Calculated properties

Crystal & Space group & Theory & Remark & Result & lab value \\
\hline
InCo$_2$U$_2$ & P4/mbm, #127 & r2SCAN meta-GGA & - & maximum atomic magnetic moment μ$_{max}$ 1.89 Bohr magnetons; saturation magnetisation μ_0M_s 0.39 T; abs((N_↑ − N_↓)/(N_↑ + N_↓)) at E$_F$ 39 % & - \\
MnRhGe & Ima2 & r2SCAN meta-GGA & - & maximum atomic magnetic moment μ$_{max}$ 3.93 Bohr magnetons; abs((N_↑ − N_↓)/(N_↑ + N_↓)) at E$_F$ 36 %; min(E$_{non}$-FM) − E$_{FM}$ 51 meV per magnetic atom & - \\
Mn$_2$Ag$_3$Ba$_4$O$_4$Se$_4$ & Ibam, #72 & r2SCAN meta-GGA & the magnetic order is undecided & maximum atomic magnetic moment μ$_{max}$ 3.80 Bohr magnetons; saturation magnetisation μ_0M_s 0.00 T; abs((N_↑ − N_↓)/(N_↑ + N_↓)) at E$_F$ 0.00 %; min(E$_{non}$-FM) − E$_{FM}$ -2 meV per magnetic atom & - \\
NbMnMg$_{30}$O$_{32}$ & P4/mmm, #123 & r2SCAN+U & the magnetic order is undecided & maximum atomic magnetic moment μ$_{max}$ 4.20 Bohr magnetons; saturation magnetisation μ_0M_s 0.04 T; min(E$_{non}$-FM) − E$_{FM}$ -2 meV per magnetic atom & - \\
V$_5$O$_{12}$ & P2$_1$/c, #14 & r2SCAN+U & the magnetic order is undecided & maximum atomic magnetic moment μ$_{max}$ 0.69 Bohr magnetons; saturation magnetisation μ_0M_s 0.05 T; min(E$_{non}$-FM) − E$_{FM}$ 0.0 meV per magnetic atom & - \\
Ni$_7$Co$_4$Fe & P$\bar{1}$, #2 & r2SCAN meta-GGA & - & maximum atomic magnetic moment μ$_{max}$ 3.06 Bohr magnetons; saturation magnetisation μ_0M_s 1.39 T; abs((N_↑ − N_↓)/(N_↑ + N_↓)) at E$_F$ 66 %; min(E$_{non}$-FM) − E$_{FM}$ 78 meV per magnetic atom & - \\
ScTbGe & I4/mmm, #139 & GGA-PBEsol & 4f moments left out; the magnetic order is undecided & maximum atomic magnetic moment μ$_{max}$ 0.12 Bohr magnetons; saturation magnetisation μ_0M_s 0.07 T; abs((N_↑ − N_↓)/(N_↑ + N_↓)) at E$_F$ 10 %; min(E$_{non}$-FM) − E$_{FM}$ 2 meV per magnetic atom & - \\
RuAlSrO$_5$ & C2/c, #15 & r2SCAN meta-GGA & - & maximum atomic magnetic moment μ$_{max}$ 1.41 Bohr magnetons; saturation magnetisation μ_0M_s 0.00 T; min(E$_{non}$-FM) − E$_{FM}$ -138 meV per magnetic atom & - \\
A-site-ordered perovskite strontium copper titanate & - & r2SCAN+U & - & maximum atomic magnetic moment μ$_{max}$ 0.69 Bohr magnetons; saturation magnetisation μ_0M_s 0.00 T; min(E$_{non}$-FM) − E$_{FM}$ -3 meV per magnetic atom & - \\
In$_2$Tm$_{13}$ & C2/m, #12 & r2SCAN+rVV10 & 4f moments left out; the magnetic order is undecided & maximum atomic magnetic moment μ$_{max}$ 0.20 Bohr magnetons; saturation magnetisation μ_0M_s 0.00 T; abs((N_↑ − N_↓)/(N_↑ + N_↓)) at E$_F$ 0.00 %; min(E$_{non}$-FM) − E$_{FM}$ -4 meV per magnetic atom & - \\
Al$_3$NiZr$_2$ & R$\bar{3}$m, #166 & r2SCAN meta-GGA & - & maximum atomic magnetic moment μ$_{max}$ 0.43 Bohr magnetons; saturation magnetisation μ_0M_s 0.00 T; abs((N_↑ − N_↓)/(N_↑ + N_↓)) at E$_F$ 0.00 %; min(E$_{non}$-FM) − E$_{FM}$ -10 meV per magnetic atom & - \\
Ba2Ir3O8 & R-3m & r2SCAN meta-GGA & the magnetic order is undecided & maximum atomic magnetic moment μ$_{max}$ 0.25 Bohr magnetons; saturation magnetisation μ_0M_s 0.00 T; abs((N_↑ − N_↓)/(N_↑ + N_↓)) at E$_F$ 0.00 %; min(E$_{non}$-FM) − E$_{FM}$ -3 meV per magnetic atom & - \\
Bi2CoFeO6 & R3 & r2SCAN meta-GGA & - & maximum atomic magnetic moment μ$_{max}$ 3.74 Bohr magnetons; saturation magnetisation μ_0M_s 0.00 T; min(E$_{non}$-FM) − E$_{FM}$ -18 meV per magnetic atom & - \\
MnGdSi & P4/nmm, #129 & r2SCAN meta-GGA & the magnetic order is undecided & maximum atomic magnetic moment μ$_{max}$ 7.30 Bohr magnetons; saturation magnetisation μ_0M_s 1.55 T; abs((N_↑ − N_↓)/(N_↑ + N_↓)) at E$_F$ 11 %; min(E$_{non}$-FM) − E$_{FM}$ -122 meV per magnetic atom & saturation moment per atom 1.667 μB (magnetisation) \\
copper thiochromite & Fd$\bar{3}$m, #227 & r2SCAN meta-GGA & - & maximum atomic magnetic moment μ$_{max}$ 2.68 Bohr magnetons; saturation magnetisation μ_0M_s 0.50 T; abs((N_↑ − N_↓)/(N_↑ + N_↓)) at E$_F$ 61 %; min(E$_{non}$-FM) − E$_{FM}$ 42 meV per magnetic atom & saturation moment per atom 0.654 μB (normal spinel) \\
NiFe$_3$ & P6$_3$/mmc, #194 & r2SCAN meta-GGA & - & maximum atomic magnetic moment μ$_{max}$ 2.97 Bohr magnetons; saturation magnetisation μ_0M_s 2.32 T; abs((N_↑ − N_↓)/(N_↑ + N_↓)) at E$_F$ 66 %; min(E$_{non}$-FM) − E$_{FM}$ 102 meV per magnetic atom & - \\
PbAg$_3$F$_6$ & Cmmm, #65 & r2SCAN meta-GGA & the magnetic order is undecided & maximum atomic magnetic moment μ$_{max}$ 0.46 Bohr magnetons; saturation magnetisation μ_0M_s 0.07 T; min(E$_{non}$-FM) − E$_{FM}$ -1 meV per magnetic atom & - \\
Ti$_2$HfGe & Cmcm, #63 & r2SCAN meta-GGA & - & maximum atomic magnetic moment μ$_{max}$ 0.63 Bohr magnetons; saturation magnetisation μ_0M_s 0.00 T; abs((N_↑ − N_↓)/(N_↑ + N_↓)) at E$_F$ 0.00 %; min(E$_{non}$-FM) − E$_{FM}$ -18 meV per magnetic atom & - \\
MnNiP$_2$O$_7$ & C2, #5 & r2SCAN+U & - & maximum atomic magnetic moment μ$_{max}$ 4.24 Bohr magnetons; saturation magnetisation μ_0M_s 0.00 T; min(E$_{non}$-FM) − E$_{FM}$ -3 meV per magnetic atom & - \\
ULi$_3$O$_4$ & I4/mmm, #139 & r2SCAN+U & - & maximum atomic magnetic moment μ$_{max}$ 0.84 Bohr magnetons; saturation magnetisation μ_0M_s 0.00 T; min(E$_{non}$-FM) − E$_{FM}$ -4 meV per magnetic atom & - \\
Mg2Sc3CrS8 & R-3m & r2SCAN meta-GGA & - & maximum atomic magnetic moment μ$_{max}$ 2.80 Bohr magnetons; saturation magnetisation μ_0M_s 0.00 T; min(E$_{non}$-FM) − E$_{FM}$ -5 meV per magnetic atom & - \\
zinc-blende manganese monosulfide & - & r2SCAN+rVV10 & - & maximum atomic magnetic moment μ$_{max}$ 4.10 Bohr magnetons; saturation magnetisation μ_0M_s 0.00 T; min(E$_{non}$-FM) − E$_{FM}$ -208 meV per magnetic atom & ordered moment 5 μB (β, for Mn, 4.7 K) \\
VCo & Pm-3m & r2SCAN meta-GGA & - & maximum atomic magnetic moment μ$_{max}$ 1.56 Bohr magnetons; saturation magnetisation μ_0M_s 0.95 T; abs((N_↑ − N_↓)/(N_↑ + N_↓)) at E$_F$ 63 %; min(E$_{non}$-FM) − E$_{FM}$ 77 meV per magnetic atom & - \\
Ga$_2$Fe$_6$B & P$\bar{6}$2m, #189 & r2SCAN meta-GGA & - & maximum atomic magnetic moment μ$_{max}$ 2.70 Bohr magnetons; saturation magnetisation μ_0M_s 1.68 T; abs((N_↑ − N_↓)/(N_↑ + N_↓)) at E$_F$ 71 %; min(E$_{non}$-FM) − E$_{FM}$ 42 meV per magnetic atom & - \\
α-NiMoO4 & C2/m & r2SCAN+U & the magnetic order is undecided & maximum atomic magnetic moment μ$_{max}$ 1.69 Bohr magnetons; saturation magnetisation μ_0M_s 0.32 T; min(E$_{non}$-FM) − E$_{FM}$ 0.0 meV per magnetic atom & ordered moment 1.62 μB (for Ni, 1.5 K, neutron powder diffraction) \\
AgPd$_7$ & Fm$\bar{3}$m, #225 & r2SCAN meta-GGA & - & maximum atomic magnetic moment μ$_{max}$ 0.30 Bohr magnetons; saturation magnetisation μ_0M_s 0.19 T; abs((N_↑ − N_↓)/(N_↑ + N_↓)) at E$_F$ 36 %; min(E$_{non}$-FM) − E$_{FM}$ 5 meV per magnetic atom & - \\
Mn$_3$Cd$_2$O$_8$ & C2/m, #12 & r2SCAN meta-GGA & - & maximum atomic magnetic moment μ$_{max}$ 2.54 Bohr magnetons; saturation magnetisation μ_0M_s 0.00 T; min(E$_{non}$-FM) − E$_{FM}$ -2 meV per magnetic atom & - \\
RuCoMn$_6$ & Cmmm, #65 & r2SCAN meta-GGA & - & maximum atomic magnetic moment μ$_{max}$ 3.64 Bohr magnetons; saturation magnetisation μ_0M_s 0.96 T; abs((N_↑ − N_↓)/(N_↑ + N_↓)) at E$_F$ 3 %; min(E$_{non}$-FM) − E$_{FM}$ -286 meV per magnetic atom & - \\
TiCrCuSe$_4$ & Imma, #74 & r2SCAN meta-GGA & - & maximum atomic magnetic moment μ$_{max}$ 2.90 Bohr magnetons; saturation magnetisation μ_0M_s 0.00 T; abs((N_↑ − N_↓)/(N_↑ + N_↓)) at E$_F$ 0.00 %; min(E$_{non}$-FM) − E$_{FM}$ -8 meV per magnetic atom & - \\
MoHfO$_4$ & I4$_1$/amd, #141 & r2SCAN+U & - & maximum atomic magnetic moment μ$_{max}$ 1.31 Bohr magnetons; saturation magnetisation μ_0M_s 0.37 T; min(E$_{non}$-FM) − E$_{FM}$ 2 meV per magnetic atom & - \\
cubic spinel cobalt ferrite & - & r2SCAN meta-GGA & - & maximum atomic magnetic moment μ$_{max}$ 3.86 Bohr magnetons; saturation magnetisation μ_0M_s 1.08 T; min(E$_{non}$-FM) − E$_{FM}$ -145 meV per magnetic atom & saturation magnetisation 0.503 T (298 K) \\
La$_2$Te & R$\bar{3}$m, #166 & r2SCAN meta-GGA & - & maximum atomic magnetic moment μ$_{max}$ 0.21 Bohr magnetons; saturation magnetisation μ_0M_s 0.00 T; abs((N_↑ − N_↓)/(N_↑ + N_↓)) at E$_F$ 0.00 %; min(E$_{non}$-FM) − E$_{FM}$ -34 meV per magnetic atom & - \\